Calculated properties

SrBi2O6 (space group P63/mcm), neutral Bi vacancy, 36-atom cell / sX-LDA (remark: doubtful) / computed largest E_g near the Fermi energy: 1.371 eV [observed: undoped SrBi2O6 (P-31m): optical gap = 2.0 eV (diffuse reflectance)]
ordered CuGa0.5Al0.5O2 (space group Imm2, orthorhombic), Hg_Cu (site 2 of 3), substitution level 1/8 / r2SCAN+rVV10 / computed largest E_g near the Fermi energy: 0.682 eV / computed electronic gap between occupied and empty levels: 0.078 eV [observed: undoped CuGa0.5Al0.5O2 (alloy, R-3m): band gap = 2.84 eV (optical absorption)]
Ga6AlP6As (space group R3m, rhombohedral), neutral v_Ga (site 3 of 6), supercell of 42 atoms / DFT (LDA) / computed largest E_g near the Fermi energy: 0.791 eV / computed electronic gap between occupied and empty levels: 0.000 eV
HfZrO4 (space group I41md), Bi substituting for Hf, 1 in 4 / r2SCAN+rVV10 / computed largest E_g near the Fermi energy: 3.216 eV / computed electronic gap between occupied and empty levels: 0.369 eV
BaZnCO3F2 (space group P63/m, hexagonal) / HISS / computed largest E_g near the Fermi energy: 8.241 eV / computed electronic gap between occupied and empty levels: 8.241 eV
PtS (space group P42/mmc, tetragonal), Ag_Pt, substitution level 1/16 / DFT-HSE06 / computed largest E_g near the Fermi energy: 0.324 eV / computed electronic gap between occupied and empty levels: 0.324 eV / highest spin moment of any atom: 0.240 Bohr magnetons [observed: undoped PtS (P42/mmc): band gap = 1.4 eV (powder, diffuse reflectance)]
Chevrel-phase Mo3Se4 / r2SCAN+D3(BJ)-ATM / computed largest E_g near the Fermi energy: 1.028 eV / computed electronic gap between occupied and empty levels: 0.026 eV [observed: band gap = 0 eV (Chevrel phase, a metal, no gap)]
Li2H4O2BrI (space group Pmm2, orthorhombic), N_O (site 1 of 2), substitution level 1/8 / DD-PBE0 (remark: doubtful) / computed largest E_g near the Fermi energy: 3.210 eV
WMoSe3Te (space group Pmm2) / HSE06+D3(BJ) / computed largest E_g near the Fermi energy: 1.006 eV / computed electronic gap between occupied and empty levels: 1.006 eV
NaFeSO4F (space group P-1, triclinic) / DFT-HSE06 (remark: doubtful) / computed largest E_g near the Fermi energy: 4.364 eV
ordered PbS0.75Te0.25 (space group Pm, monoclinic), neutral Te_S (site 1 of 3), supercell of 32 atoms / r2SCAN+rVV10 / computed largest E_g near the Fermi energy: 0.600 eV / computed electronic gap between occupied and empty levels: 0.600 eV
CaTl2O4 (space group Cmcm), Ba substituting for Ca, 1 in 6 / PBE0 / computed largest E_g near the Fermi energy: 1.673 eV / computed electronic gap between occupied and empty levels: 1.673 eV
chalcopyrite CuAlTe2 / PBEsol+D3 / computed largest E_g near the Fermi energy: 1.299 eV / computed electronic gap between occupied and empty levels: 1.299 eV [observed: band gap = 2.06 eV]
ordered BeGeP0.5As1.5 (space group C2, monoclinic), B_Ge, substitution level 1/8 / vdW-DF2 / computed largest E_g near the Fermi energy: 0.774 eV / computed electronic gap between occupied and empty levels: 0.000 eV
HfVF6 (space group Fm-3m, cubic) / DFT-r2SCAN / computed largest E_g near the Fermi energy: 5.582 eV / computed electronic gap between occupied and empty levels: 2.393 eV
Sr2ZrTiO6 (space group I4/m) / HSEsol / computed largest E_g near the Fermi energy: 4.058 eV / computed electronic gap between occupied and empty levels: 4.058 eV
RbK3Au2P2 (space group Pm), Cs substituting for K (site 2 of 3), 1 in 12 / DFT-HSE06 / computed largest E_g near the Fermi energy: 1.458 eV / computed electronic gap between occupied and empty levels: 1.458 eV
YScInN3 (space group C2, monoclinic) / DD-r2SCANH / computed largest E_g near the Fermi energy: 2.743 eV / computed electronic gap between occupied and empty levels: 2.743 eV
ordered LiIn0.5Al0.5Se2 (space group I-42m, tetragonal), neutral Al_Li, supercell of 40 atoms / AK13 / computed largest E_g near the Fermi energy: 2.448 eV / computed electronic gap between occupied and empty levels: 0.000 eV
ordered Sn0.25Ge0.75O2 (space group Pmmm, orthorhombic) / DD-RSH-CAM / computed largest E_g near the Fermi energy: 4.690 eV / computed electronic gap between occupied and empty levels: 4.690 eV
AsNbO4 (space group P21, monoclinic), Ge_As, substitution level 1/4 / HISS / computed largest E_g near the Fermi energy: 2.930 eV / computed electronic gap between occupied and empty levels: 2.930 eV / total magnetic moment per cell: 1 Bohr magnetons / highest spin moment of any atom: 0.160 Bohr magnetons
CsMnCrF6 (space group P312) / rSCAN / computed largest E_g near the Fermi energy: 2.660 eV / computed electronic gap between occupied and empty levels: 2.660 eV
Pb3TiSn2O9 (space group P3m1, trigonal), In_Pb (site 3 of 3), substitution level 1/6 / TASK (remark: doubtful) / computed largest E_g near the Fermi energy: 1.009 eV
CrOCl, isolated sheet / LAK / computed largest E_g near the Fermi energy: 1.878 eV / computed electronic gap between occupied and empty levels: 1.878 eV